Calculated properties

Compound  Space group  Functional  Net magnetic moment [μB/atom]  lab value
Ni-Mn-In compound Ni₂MnIn  Fm-3m  HSE06  1.5  saturation moment per atom 1.028 μB (5 K, SQUID magnetometry)